Computed values

PdCuNiSn (F$\bar{4}$3m, cubic) was studied in LDA, where its computed band-gap energy equals 0.00 eV.
Within HSE06@PBE, PbZnSb4O12 (P-31m) is found to have a computed band-gap energy of 3.05 eV.
HfZrN2 (Fdd2) was studied in LAK, where its computed band-gap energy equals 0.00 eV.
Within PBE+D3(BJ), Cd$_{2}$PI (R3m, rhombohedral) (under biaxial strain of -0.5% in the (0001) plane) (remark: doubtful: the gap is so narrow that the bands may be crossed or inverted) is found to have a computed band-gap energy of 0.12 eV.
Within LDA, a two-dimensional structure of nickel(II) telluride (biaxial in-plane strain ε = +1.2%) is found to have a computed band-gap energy of 0.00 eV.
ordered In$_{0.75}$Ga$_{0.25}$P (Cm, monoclinic) (in the In$_{3}$GaAs$_{4}$ lattice) was studied in HSE06, where its computed band-gap energy equals 0.93 eV. Measurements on In0.75Ga0.25P (P63mc) find a band gap of 1.6 eV (nanostructure, 10 K, photoluminescence assigned to band-to-band emission).
Within GW (G0W0@PBEsol), thallium indium disulfide (R$\bar{3}$m, rhombohedral) is found to have a computed band-gap energy of 1.20 eV. As measured, TlInS2 (C2/c) has a band gap of 2.2 eV (indirect).
Within HSE06@PBE, Rb6GaAlO6 (Cm) (-2.4% biaxial strain in the (001) plane) is found to have a computed band-gap energy of 4.09 eV.
A sheet of CdI2 was studied in LDA, where its computed band-gap energy equals 2.34 eV.
KCuInS3 (Imm2) was studied in revPBE+D3(BJ), where its computed band-gap energy equals 0.00 eV.
Within PBEsol, ordered Hf$_{0.5}$Ti$_{0.5}$Se$_{2}$ (P2$_{1}$/c, monoclinic) (at 6 GPa) is found to have a computed band-gap energy of 0.00 eV.
Within HSE03, ZrPtSi (F$\bar{4}$3m, cubic) (under biaxial strain of -1.5% in the (001) plane) is found to have a computed band-gap energy of 1.52 eV.